Calculated properties

Formula & Symmetry & System & Functional & Remark & Result & measured \\
\hline
Si2TaTi & No. 65 & - & LAK & - & DOS near E_F (about ±0.2 eV) 0.474 states/eV per atom; average Fermi velocity 4.714 10⁵ m/s & - \\
AlI2Pd4Ti & No. 44 & +2.4% isotropic strain within the (001) plane & PBE+D3(BJ) & - & volume per atom 20.3 Å³ per atom & - \\
Ag2GaInO4 & No. 10 & - & r2SCAN+D4 & - & Voigt–Reuss–Hill shear modulus 38.57 GPa; E_Hill 106.2 GPa; ν (Hill average) 0.377; isotropic aggregate V_P 5.185 km s⁻¹; v_t (polycrystal) 2.302 km s⁻¹ & - \\
OSnYb3 & No. 221 & - & SevenNet-l3i5 (machine-learned potential) & - & volume per atom 21.7 Å³ per atom & volume = 22.63 Å³/atom (diffraction) \\
C2CrTi & No. 166 & uniaxial strain ∥ [11-20]: +1% & DFT (PBE) & doubtful & lattice constant c 14.53 Å; density 5.563 g/cm3; ⟨d_NN⟩ 2.073 Å; minimum first-shell distance around Cr 2.055 Å; largest Cr–ligand distance in the first coordination shell 2.068 Å; ⟨ε_⊥⟩ -0.231 % & - \\
In2Al2As3P & P1 & - & DFT (PBE) & - & volume per atom 25.6 Å³ per atom & - \\
Ba2O6SnTi & No. 225 & - & DFT (r2SCAN) & doubtful & orientationally averaged effective hole mass (harmonic average) 1.091 m0 & - \\
NiW2 & No. 225 & - & DFT (PBEsol) & - & formation energy per atom 0.81 eV/atom & - \\
AlLa2O6Ru & No. 123 & at a pressure of 3 GPa & DFT (PBEsol) & - & volume per atom 11.3 Å³ per atom & - \\
GeHfO4 & No. 187 & - & PW91 & doubtful & orientationally averaged effective hole mass (harmonic average) 2.734 m0 & - \\
FeRuTa2 & No. 123 & with the lattice vectors of V2RuFe & DFT (PBE) & - & DOS near E_F (about ±0.2 eV) 0.702 states/eV per atom; average Fermi velocity 4.145 10⁵ m/s; near-E_F spin polarization 41.68 %; maximum spin magnetic moment on a single atom 1.179 μB & - \\
KLi7O4 & No. 215 & - & DFT (PBE) & - & volume per atom 10.2 Å³ per atom & - \\
D022 niobium trialuminide & No. 139 & +2.25% isotropic strain within the (001) plane & DFT (PBEsol) & - & ε_zz (z normal to the (001) plane) -0.817 % & - \\
Hg2STe & P3m1 & +2% biaxial strain in the (0001) plane & DFT-LDA & - & volume per atom 29.7 Å³ per atom & - \\
Ga2SeTe2 & - & sheet, on the lattice of Sb2SeTe2 & HSEsol & doubtful: this k-mesh is coarse for a metal & work function 5.91 eV & - \\
Al4Co3Rh & No. 229 & -2.25% isotropic strain within the (110) plane & LAK & - & DOS near E_F (about ±0.2 eV) 0.330 states/eV per atom & - \\
PtPdNi2Si4 & Pm & - & rev-vdW-DF2 & - & DOS near E_F (about ±0.2 eV) 0.254 states/eV per atom & - \\
SnZnO2 & P4mm & - & RPBE & - & orientationally averaged effective hole mass (harmonic average) 0.882 m0 & - \\
AlGa2N3 & No. 186 & - & DFT (r2SCAN) & - & volume per atom 11.1 Å³ per atom & - \\
Ge7Si5 & P3m1 & +3% biaxial strain in the (10-10) plane, other dimensions held & DFT (PBEsol) & - & theoretical VBM–CBM gap 0.00 eV & - \\
Al3MoTi4 & No. 8 & -2% isotropic strain within the (100) plane & DFT (PBEsol) & doubtful: the average over energy may be far from the value at the Fermi level itself, and can even change the other way & DOS near E_F (about ±0.2 eV) 0.812 states/eV per atom & - \\
titanium disulfide (TiS2) & - & two-dimensional structure, with the lattice vectors of SnS2 & GLLB-SC & - & theoretical smallest direct gap 1.510 eV & - \\
Fe2Co & R32 & - & DFT-LDA & - & theoretical VBM–CBM gap 0.00 eV & - \\
GdGa2AlO6 & R3 & - & MACE-MPA-0 (machine-learned potential) & without LO-TO splitting & ω_max(Γ) 679 cm⁻¹ & - \\